When unstrained OZn (P63mc) is measured, the volume is 11.90 Å³/atom (298 K, diffraction). At the WC level, OZn (+1.6% (0001) biaxial strain) shows a volume of 12.0 Å³ per atom. When Li3Sb (P63/mmc) is measured, the volume is 19.88 Å³/atom (diffraction). At the DFT (PBE) level, hexagonal Li3Sb (P63/mmc) shows a volume of 19.8 Å³ per atom. According to DFT (r2SCAN), WTa2Pt (P4/mmm) has a volume of 16.7 Å³ per atom. Measurements on Pt (Fm-3m) at ambient pressure find a volume of 15.09 Å³/atom (diffraction). At the PET-OMat-S (machine-learned potential) level, Pt (under an applied pressure of 3 GPa) shows a volume of 15.5 Å³ per atom. At the DFT (PBEsol) level, ordered Ga0.5Al0.5N (P4/mmm) shows a volume of 8.9 Å³ per atom. Experiment gives Ag (Fm-3m) at ambient pressure a volume of 17.06 Å³/atom (diffraction). According to DFT (r2SCAN), Ag (under an applied pressure of 15 GPa) has a volume of 15.5 Å³ per atom. Measurements on K2NaAlF6 (Fm-3m) find a volume of 13.36 Å³/atom (diffraction). According to optB88-vdW, K2NaAlF6 (Fm-3m) has a volume of 13.3 Å³ per atom. According to MACE-MPA-0 (machine-learned potential), Li2CaPbO4 (I-42m) has a volume of 13.0 Å³ per atom. When Pt3Sn (Pm-3m) is measured, the volume is 16.00 Å³/atom (diffraction). According to DFT (PBEsol), L12 Pt3Sn (Pm-3m) has a volume of 16.1 Å³ per atom. As measured, unstrained CdS (F-43m) has a volume of 24.81 Å³/atom (diffraction). According to DFT (PBEsol), zinc blende CdS (-1.5% (111) biaxial strain) has a volume of 24.4 Å³ per atom. At the DFT (LDA) level, Cr3Sn (Pm-3n) shows a volume of 12.9 Å³ per atom. In experiments on unstrained Zn (P63/mmc), the volume is 15.21 Å³/atom (diffraction). At the DFT (PBEsol) level, hcp Zn (P63/mmc) (under uniaxial strain of +3.6% in the [11-20] direction) (remark: doubtful: the k-mesh, or the interpolation on it, may be too coarse) shows a volume of 14.2 Å³ per atom.